Computed values

Formula	Space group	System	measured	Functional	Result
InAl3P2Bi2	Amm2	-	-	r²SCAN	largest normal-mode wavenumber at the simulation cell's Brillouin-zone center 368.1 1/cm
InAlPAs	Pmm2	+0.75% uniaxial deformation along [001]	-	r²SCAN+D3(BJ)	energy difference ΔE with respect to the unstrained lattice 0.285 meV/atom; uniaxial stress σ (positive in tension) 0.513 GPa
W5Mo3	P4/mmm	-	-	PBEsol	ρ_ph(300 K) in the ab plane 5.285 μΩ-cm; phonon-induced electrical resistivity in the c direction at 300 K 5.871 μΩ-cm; λ 0.305; electron mean free path λ (300 K) 15.76 nm
pyrite-type tin(IV) oxide	Pa-3	-	SnO2 (P42/mnm): volume = 11.92 Å³/atom (diffraction)	SOGGA	volume 11.1 Å³/atom
α-germanium(II) telluride	R3m	-	GeTe (Fm-3m): volume = 27.27 Å³/atom (diffraction)	r²SCAN	volume 28.0 Å³/atom
SrCuP	F-43m	-	-	AM05	computed minimum direct band gap 0.275 eV
MgCd2HgTe4	P-42m	at 3 GPa	-	PBEsol	frequency of the lowest Γ-point optical mode (negative values denote imaginary frequencies) 12.14 1/cm
beryllium monoxide	Fm-3m	-	BeO (P63mc): band gap = 10.6 eV	r²SCAN0	computed minimum direct band gap 12.03 eV